Simulation summary

Task: estimate the SCAN result for MgAl2O4 (magnesium aluminate) [#63].
Answer: calculated band gap E_g 6.02 eV

Task: estimate the GGA-PBEsol result for CoRh [#221] (remark: doubtful: it includes the strain energy of another functional's geometry).
Answer: enthalpy of formation 0.22 eV atom⁻¹

Task: estimate the SevenNet-l3i5 (machine-learned potential) result for a 2D slab of Se4SnTi (in-plane ε_xx = ε_yy = +0.8%).
Answer: strain energy 0.969 meV/atom and mean normal membrane stress (tension positive) 0.464 N/m

Q: What does GGA-PBEsol give for Ga7Pt3 [#229]?
A: The cell volume per atom is 16.8 A^3/atom.

Q: What does GGA-PBEsol give for BaHfO6SrTi [#216]?
A: The enthalpy of formation is -3.38 eV atom⁻¹.

Task: estimate the PET-MAD-S 1.6 (machine-learned potential) result for Sr2HfTiO6 [Fm-3m] (+0.8% biaxial strain in the (001) plane).
Answer: strain energy 1.918 meV/atom and avg. in-plane stress (+ = tension) 2.937 GPa

Q: What does r²SCAN give for AlC2Ta3 [#194] (-1.2% biaxial strain parallel to (10-10))?
A: The calculated band gap E_g is 0.00 eV.

Task: estimate the SevenNet-0 (machine-learned potential) result for P4TlY3Zn [#215].
Answer: enthalpy of formation -0.76 eV atom⁻¹

Q: What does SevenNet-l3i5 (machine-learned potential) give for La2MgO4 [#139]?
A: The enthalpy of formation is -3.16 eV atom⁻¹.

Q: What does LDA give for Ta3VC4 [Pmmm]?
A: The average DOS within approximately ±0.2 eV of the Fermi level is 0.381 states/eV per atom.

Task: estimate the GGA-PBEsol result for S3SbTl3 [#160] (strained +4.5% in shear between [0001] and [1-100]) (remark: doubtful: the k-points may have missed a band edge, or a crossing of bands).
Answer: conduction-band effective mass 0.27 m₀
Experimentally, unstrained S3SbTl3 (R3m) has an electron mass of 0.12 m_e (10 K, from exciton line shapes in wavelength-modulated reflection).

Q: What does GGA-PBE give for Ca2ISb [#156] (remark: doubtful)?
A: The hole effective mass (harmonic mean over directions) is 0.813 m₀.

Q: What does LDA give for MoSSe [P3m1] (remark: doubtful: it includes the strain energy of another functional's geometry)?
A: The ΔE relative to the P-6m2 configuration is -2.633 meV/atom.

Task: estimate the GGA-PBEsol result for Ta3V [#10] (-0.8% biaxial strain parallel to (001)).
Answer: average DOS within approximately ±0.2 eV of the Fermi level 1.452 states/eV per atom, strain energy 1.636 meV/atom and avg. in-plane stress (+ = tension) -2.129 GPa

Q: What does PET-OMAD-S (machine-learned potential) give for K2NiF4-type strontium orthostannate [#139] (-2% biaxial strain parallel to (100))?
A: The cell volume per atom is 14.3 A^3/atom.

Task: estimate the GGA-PBE result for NbO9Rb3Ta2 [#164].
Answer: cell volume per atom 13.5 A^3/atom